{"compound": "Co5Pt4", "space_group": "I4/mmm", "method": "DFT-PBEsol", "bulk modulus B [GPa]": 248}
{"compound": "Ag5Al2 (10-11)", "space_group": "R-3m", "system": "film 10.0 angstroms in thickness", "method": "DFT-PBEsol", "remark": "doubtful: the cells may differ in a second way, such as a distortion that only some of them made, so their differences needn't come from the stated change", "vacuum work function [eV]": 4.4}
{"compound": "Sc4IrCo2", "space_group": "R-3m", "system": "neutral Ir-on-Sc antisite (11-fold site), 28-atom cell, from the pure elements", "method": "TM", "remark": "doubtful: it includes the strain energy of another functional's geometry", "energy of formation [eV]": 0.3}
{"compound": "Zr6PdIn", "space_group": "Pm-3", "system": "Pb substituting for In, 1 in 4", "method": "DFT (r2SCAN)", "lattice parameter along the a axis [angstrom]": 5.556, "average nearest-neighbor distance at the 12-coordinate dopant site [angstrom]": 3.135, "per-atom volume change ΔV/V0 [%]": 0.285}
{"compound": "LaAgIn5", "space_group": "P4/mmm", "system": "neutral indium self-interstitial, 28-atom cell, chemical potentials of the pure elements", "method": "MACE-MPA-0 (machine-learned potential)", "energy of formation [eV]": 0.5}
{"compound": "Ag2SiTe3", "space_group": "P2_1/c", "system": "neutral silicon self-interstitial, 24-atom cell, chemical potentials of the pure elements", "method": "PBEsol+D3(BJ)", "remark": "doubtful: it includes the strain energy of another functional's geometry", "energy of formation [eV]": 1.1}
{"compound": "RhNiCuGa (110)", "space_group": "F-43m", "system": "film 10.2 angstroms in thickness", "method": "EV93", "vacuum work function [eV]": 4.2}
{"compound": "A15 Nb3In", "system": "gold at the indium position, Au doping level: 12.5%", "method": "DFT (r2SCAN)", "lattice parameter along the a axis [angstrom]": 5.295, "average nearest-neighbor distance at the 12-coordinate dopant site [angstrom]": 2.942, "per-atom volume change ΔV/V0 [%]": -0.821}
{"compound": "MgLaSn (100)", "space_group": "I4/mmm", "system": "film 4.5 angstroms in thickness", "method": "r2SCAN+SOC", "IP [eV]": 3.1}
{"compound": "KBaHgSb (110)", "space_group": "F-43m", "system": "film 11.6 angstroms in thickness", "method": "DFT (r2SCAN)", "IP [eV]": 3.0}
{"compound": "CuAu-type NbIr", "system": "manganese at the iridium position, 1 in every 16 substituted", "method": "DFT (r2SCAN)", "lattice parameter along the a axis [angstrom]": 2.859, "unit cell dimension c [angstrom]": 3.887, "average nearest-neighbor distance at the 12-coordinate dopant site [angstrom]": 2.861, "per-atom volume change ΔV/V0 [%]": 0.340}
{"compound": "Y3Sc2InN6", "space_group": "C2/m", "method": "DFT-PBEsol", "remark": "doubtful", "CBM effective mass [m_0]": 0.30}
{"compound": "Ni4Si", "space_group": "I4/m", "system": "(110) surface, 3.8 Å film", "method": "DFT (r2SCAN)", "surface energy σ [J m-2]": 2.7}
{"compound": "ordered Sn0.5Si0.5O2 (010)", "space_group": "Cmmm", "system": "film 9.7 angstroms in thickness", "method": "DFT (r2SCAN)", "surface energy σ [J m-2]": 1.5}
{"compound": "Cu2CrS4", "space_group": "P-42m", "method": "r2SCAN+rVV10", "GH [GPa]": 18.50, "Hill Young's modulus EH [GPa]": 46.69, "C11 [GPa]": 119.2, "C12 [GPa]": 18.15, "C13 [GPa]": 9.25, "C33 [GPa]": 34.33}
{"compound": "CaMgC3", "space_group": "Pmn21", "method": "Hartree-Fock", "Debye temperature from elastic constants [K]": 528.0}
{"compound": "BaZnO2", "space_group": "Cmcm", "system": "neutral Ba vacancy, 32-atom cell, from the pure elements", "method": "DFT-PBEsol", "remark": "doubtful", "energy of formation [eV]": 7.1}
{"compound": "La2Ir4CoAs3", "space_group": "P-4m2", "system": "neutral Ar interstitial, 30-atom cell", "method": "DFT-PBEsol", "maximum change in position of a host atom [angstrom]": 1.168}
{"compound": "Nb3Si5C8", "space_group": "P3m1", "system": "nitrogen at the carbon position (site 4 of 8), N doping level: 4.17%", "method": "DFT-PBEsol", "density of states within about 0.4 eV of the Fermi energy [states/eV per atom]": 0.392}
{"compound": "ScFe4As2", "space_group": "P42/mnm", "system": "(100) surface, 6.9 Å film", "method": "DFT (r2SCAN)", "density of states within about 0.2 eV of the Fermi energy [states/eV per atom]": 0.523, "spin polarization near the Fermi level [%]": -29.98, "largest single-site spin moment (m_max) [μB]": 3.036}
{"compound": "SrPb2F6 (001)", "space_group": "Immm", "system": "film 12.4 angstroms in thickness", "method": "DFT (LDA)", "surface energy σ [J m-2]": 0.5}
{"compound": "CoCu2Al8 (001)", "space_group": "C2/m", "system": "film 5.0 angstroms in thickness", "method": "HSEsol", "calculated band gap Eg [eV]": 0.0}
{"compound": "ilmenite-type sodium manganese trichloride (10-11)", "system": "film 21.6 angstroms in thickness", "method": "DFT-PBEsol", "largest single-site spin moment (m_max) [μB]": 4.445}
{"compound": "BaIr2Sn2", "space_group": "I4/mmm", "system": "(100) surface, 4.4 Å film", "method": "DFT-PBEsol", "vacuum work function [eV]": 3.8}
{"compound": "CaIrNiP2 (100)", "space_group": "I-4m2", "system": "film 9.9 angstroms in thickness", "method": "hybrid DFT (HSE06)", "density of states within about 0.2 eV of the Fermi energy [states/eV per atom]": 0.340}
{"compound": "Sn3Mg2Se2Te3", "space_group": "Immm", "method": "B1WC", "calculated band gap Eg [eV]": 0.8}
{"compound": "WIr", "system": "(110)-oriented film, with a thickness of about 8 Å", "method": "DFT-PBEsol", "vacuum work function [eV]": 4.6}
{"compound": "AlB2-type CrB2", "space_group": "P6/mmm", "observed": "ordered moment 0.5 μB (hexagonal C32 (AlB2-type), single crystal, for Cr, neutron scattering)", "method": "AM05", "density of states within about 0.4 eV of the Fermi energy [states/eV per atom]": 0.748, "spin polarization near the Fermi level [%]": 43.47, "largest single-site spin moment (m_max) [μB]": 1.109}
{"compound": "MnTeMoO6", "system": "neutral molybdenum vacancy in a sheet, 36 atoms per supercell", "method": "HISS", "calculated largest gap near EF [eV]": 3.051, "calculated energy separation between the highest filled and lowest empty states [eV]": 3.051, "M_tot per cell [μB]": 20, "largest single-site spin moment (m_max) [μB]": 4.416}
{"compound": "Ni2AuCu (110)", "space_group": "P4mm", "system": "film 5.7 angstroms in thickness", "method": "HSEsol", "calculated band gap Eg [eV]": 0.0}
{"compound": "Sr2Ag6Sn", "system": "(10-10) film, about 10 Å thick (on the ordered crystal's own axes), with Cu for the outermost Ag", "method": "hybrid DFT (HSE06)", "calculated band gap Eg [eV]": 0.0}
{"compound": "Ga2Al3N5", "space_group": "Imm2", "system": "Zn substituting for Al (site 2 of 2), 1 in 15", "method": "optB86b-vdW", "remark": "doubtful: it includes the strain energy of another functional's geometry", "substitution energy [eV]": 4.5}